Computed values

We ran r2SCAN, averaged at 300 K, over all directions on CaHfS3 in Pnma and found that its average effective mass of holes is 0.52 m₀.
We ran r²SCAN on monoclinic Y2O2(O2) in C2/m, no. 12 and found that its aa component of the lattice thermal conductivity tensor at 300 K (BTE with r2SCAN force constants) is 18.07 W/m·K, its b-axis κ_l at T = 300 K obtained by solving the BTE with the r²SCAN functional is 18.32 W/m·K, its c-axis phonon thermal conductivity κ_ph at T = 300 K (Boltzmann transport equation, r²SCAN meta-GGA) is 15.86 W/m·K, its cutoff MFP giving half of the total lattice thermal conductivity at 300 K by the BTE with the r2SCAN meta-GGA is 42.6 nm, its average lattice thermal conductivity κ_L at 300 K without isotope scattering (Boltzmann transport equation, r2SCAN) is 17.51 W/m·K and its 4-phonon to total scattering rate ratio for heat-carrying modes (phonon BTE, r2SCAN, 300 K) is 3.4 %.
When W3Si4 in I4/mmm is calculated with Ziman's formula (on r2SCAN's electron-phonon coupling, with PBEsol's spin-orbit correction), the temperature coefficient of resistivity (TCR) due to electron-phonon scattering at 300 K is 0.399 % per K.
When rhombohedral Ba3Lu4O9 in R3, no. 146 is calculated with r2SCAN+rVV10, the theoretical minimum direct band gap is 3.87 eV. In experiments on it, the band gap is 5.64 eV (powder, diffuse reflectance).
We ran HSE on tetragonal HgCd4Te5 in I-4, no. 82 and found that its theoretical minimum direct band gap is 1.24 eV and its theoretical band gap with SOC is 0.93 eV. Measurements on HgCd4Te5 (alloy, F-43m) find a band gap of 1.05 eV (300 K, optical transmission).
When tetragonal BeZnSi2As4 in I-4, no. 82 is calculated with Boltzmann equation in r2SCAN, the off-diagonal fraction κ_OD/κ_L at 300 K (BTE, r2SCAN) is 0.15 %, the r2SCAN Boltzmann-transport lattice thermal conductivity anisotropy (highest/lowest direction) at 300 K is 1.11, the lowest principal lattice thermal conductivity at 300 K from the phonon Boltzmann equation with r2SCAN force constants is 36.43 W/m·K, the mean fractional phonon linewidth at T = 300 K from r²SCAN Boltzmann transport calculations is 0.41 % and the mean phonon thermal conductivity at 300 K calculated with the r2SCAN functional is 39.1 W/m·K.
When hexagonal MnOs in P-6m2, no. 187 is calculated with r²SCAN, the magnetic moment per atom is 0.00 Bohr magnetons per atom.
When tetragonal TmCo2Ge2 in I4/mmm, no. 139 is calculated with r²SCAN, the enthalpy of formation is -0.54 eV atom⁻¹.
We ran r²SCAN on Zr5InPb3 in P63/mcm and found that its V/N is 22.9 A^3/atom.
We ran G0W0@r2SCAN on CsZr2(AsO4)3 in R-3c and found that its fast impact-ionisation onset E_onset (electrons, G0W0) is 10.01 eV, its theoretical G₀W₀ QP energy gap taken as input to the ionization rates is 7.61 eV, its G0W0 onset energy for rapid impact ionization by hot holes is 17.6 eV and its one-shot GW lifetime of electrons 15 eV above the bottom of the conduction band is 2.31 fs.
When monoclinic Ba2SrUO6 in P21/c, no. 14 is calculated with r2SCAN's bands fitted to HSE06's (with spin-orbit coupling), the input bandgap (HSE06+SOC) is 3.82 eV.
We ran r²SCAN on FeIr in Pm-3m and found that its enthalpy of formation is -0.20 eV atom⁻¹.